First-principles data

- BaAc2P2 (#129): DFT-PBE formation energy per atom -1.19 eV per atom
- SrLu2O4 (Pnma): DFT-PBEsol formation energy per atom -3.41 eV per atom
- FeF3 (P63/mmc): r2SCAN+U formation energy per atom -2.48 eV per atom; vs measured: FeF3 (D0_12, R-3c): formation enthalpy -1041.8 kJ/mol (298 K)
- Li2CuF4 (P21/c): DFT-r2SCAN formation energy per atom -2.56 eV per atom
- Mn5FeGa2 (P-4m2): r2SCAN+rVV10 formation energy per atom -0.16 eV per atom
- KFeTi2Se4 (#166): DFT-r2SCAN formation energy per atom -1.10 eV per atom
- SnSe2 (I-42d): DFT-HSE06 formation energy per atom -0.37 eV per atom; vs measured: SnSe2 (P-3m1): formation enthalpy -120 kJ/mol (298 K, thermochemical tables)
- Fe5O3Cl9 (Amm2): r2SCAN+U+rVV10 formation energy per atom -1.18 eV per atom
- La2GeAs (#141): DFT-r2SCAN formation energy per atom -1.27 eV per atom
- AgSrTeF (#129): DFT-r2SCAN formation energy per atom -2.15 eV per atom
- UZrO4 (#123): DFT-r2SCAN formation energy per atom -3.60 eV per atom
- Hf6Ti7B16 (#71): DFT-r2SCAN formation energy per atom -0.88 eV per atom
- V2CP MAX phase: DFT-r2SCAN formation energy per atom -0.78 eV per atom
- ZnF2 (#122): DFT-PBE formation energy per atom -2.20 eV per atom; vs measured: ZnF2 (P42/mnm): formation enthalpy -764.4 kJ/mol (298 K, fluorine bomb calorimetry)
- Na5LiBi3 (#40): DFT-r2SCAN formation energy per atom -0.48 eV per atom
- LiPrSn (#216): DFT-r2SCAN formation energy per atom -0.60 eV per atom